Computed values

compound & symmetry & case & experiment & theory & remark & highest zone-center phonon frequency [cm⁻¹] \\
\hline
trigonal AlGa₂N₃ & P3m1, no. 156 & - & - & GGA-PBEsol & without LO-TO splitting & 746 \\
trigonal HfIn₂MgO₆ & P-3m1, no. 164 & [11-20] axis strained uniaxially by +2.25% & - & GGA-PBEsol & without LO-TO splitting & 663 \\
Cd3ZnSe2Te2 & P3m1 & -1.5% uniaxial strain along [0001] & - & Stillinger-Weber (force field) & without LO-TO splitting & 298 \\
cubic In₃La & Pm-3m, no. 221 & - & - & MACE-MPA-0 (machine-learned potential) & without LO-TO splitting & 133 \\
rhombohedral BiSbSe₃ & R3m, no. 160 & ε_biax = +1% in the (0001) plane, all other strains zero & - & PET-OMAD-S+D3(BJ) (machine-learned potential) & without LO-TO splitting & 195 \\
trigonal MnAs₂O₆ & P-31m, no. 162 & - & - & PET-OMat-S (machine-learned potential) & without LO-TO splitting & 698 \\
tetragonal ordered Sn₀.₂₅Si₀.₇₅ & P-4m2, no. 115 & using the Si₃Ge cell parameters & - & GFN1-xTB (tight binding) & without LO-TO splitting & 521 \\
monoclinic ordered Cd₀.₇₅Hg₀.₂₅Te₀.₅Se₀.₅ & Pm, no. 6 & - & - & Stillinger-Weber (force field) & without LO-TO splitting & 241 \\
titanium disulfide & - & isolated sheet & - & GGA-PBE & without LO-TO splitting & 374 \\
trigonal HgCdSbCl & P3m1, no. 156 & - & - & MACE-MPA-0 (machine-learned potential) & without LO-TO splitting & 160 \\
trigonal ordered In₀.₂₅Ga₀.₇₅S & P3m1, no. 156 & - & - & PET-OMat-S+D3(BJ) (machine-learned potential) & without LO-TO splitting & 343 \\
hexagonal hafnium nitride & P6₃/mmc, no. 194 & [0001] axis strained uniaxially by -1.6% & - & PET-MAD-S 1.6 (machine-learned potential) & without LO-TO splitting & 658 \\
monoclinic ordered Hg₀.₂₅Zn₀.₇₅S & Pm, no. 6 & +1% (010) biaxial strain & - & Stillinger-Weber (force field) & without LO-TO splitting & 458 \\
monoclinic HfSc₄GeSi₂O₁₄ & Cm, no. 8 & - & - & MACE-MPA-0 (machine-learned potential) & without LO-TO splitting & 995 \\
zinc-blende InSb & F-43m & -1.5% biaxial strain in the (001) plane & unstrained InSb (zinc blende, F-43m): highest zone-centre phonon = 180 cm⁻¹ (Raman spectroscopy) & r2SCAN meta-GGA & without LO-TO splitting & 179 \\
anatase titanium dioxide & - & [110] axis strained uniaxially by -1% & unstrained TiO2 (anatase, I41/amd): highest zone-centre phonon = 639 cm⁻¹ (powder, Raman) & Buckingham (force field) & without LO-TO splitting & 836 \\